2H-WS2 (P63/mmc) by r²SCAN+rVV10, Reuss's bound at 300 K → Reuss bulk modulus at 300 K by r2SCAN 37.8 GPa; vs experiment: bulk modulus = 61 GPa
NiSi3P4 (I-42m) by Boltzmann equation in r²SCAN → share of the lattice thermal conductivity that is tunnelling between modes at 300 K by the Boltzmann equation in r2SCAN 0.00 %, ratio of the best direction's lattice thermal conductivity to the worst's at 300 K by the Boltzmann equation in r2SCAN 1.16, lattice thermal conductivity in its worst direction at 300 K by the Boltzmann equation in r2SCAN 41.94 W/(m K), mean width of the phonons, as a share of their frequency, at 300 K by the Boltzmann equation in r2SCAN 0.40 %, mean lattice thermal conductivity in r2SCAN at 300 K 46.39 W/(m K); vs experiment: thermal conductivity = 10 W/(m K) (polycrystal, 300 K, PPMS thermal transport option)
WSi2 (P6222) by r²SCAN → formation energy -0.3 eV per atom; vs experiment: WSi2 (I4/mmm): formation enthalpy = -22.2 kcal/mol, or -0.321 eV/atom (298 K)
AlTi(BO3)2 (R-3), temperature: 300 by Boltzmann equation in PET-OMat, on a structure that the potential relaxed and DFT didn't (remark: without scattering by spins) → lattice thermal conductivity along b at 300 K by the Boltzmann equation in a learned potential 20.47 W/(m K), lattice thermal conductivity along c at 300 K by the Boltzmann equation in a learned potential 19.44 W/(m K)